Computed values

ilmenite NaBiO3 (R-3) by r2SCAN+rVV10 => energy cost of O2 loss 0.40 eV per molecule, mass of O2 liberated in step 1 per unit mass of starting material 2.9 %
Cs2HfF6 (No. 225) by r2SCAN => volume per atom 22 Å3/atom [expt.: Cs2HfF6 (P-3m1): volume = 19.65 Å³/atom (diffraction)]
BeCr6GeO12 (No. 161) by r2SCAN+U => net magnetization 0.0 Bohr magnetons per atom
LaIr2Sb2 (P4/nmm) by r2SCAN => enthalpy of formation -0.8 eV/atom
Pa2Rh6B (Fm-3m) by r2SCAN => net magnetization 0.0 Bohr magnetons per atom
LaNi2BP2 (No. 139) by r2SCAN => net magnetization 0.0 Bohr magnetons per atom
NaMnF4 (No. 14) by PBE => volume per atom 14 Å3/atom [expt.: volume = 12.81 Å³/atom (diffraction)]
LuZrN2 (No. 166) by r2SCAN => enthalpy of formation -2.0 eV/atom
PrBe2Si2 (No. 139) by PBE => modulus of rigidity 32.8 GPa, tensile modulus 88 GPa
Sr2CrRuO6 (No. 124) by r2SCAN+U => largest atomic magnetic moment 2.25 μB, volume magnetization μ_0M 0.00 T, E(lowest non-FM order) − E(FM) -213 meV per magnetic atom
VF4 (No. 14) by a study of an altermagnet's splitting in HSE06 (with r2SCAN+U+rVV10's k-mesh correction) => average altermagnetic spin splitting (HSE06) 0.016 eV
Cs7Sn4I3 (No. 215) by r2SCAN+rVV10 => mass of iodine liberated in step 1 relative to initial sample mass 21.3 %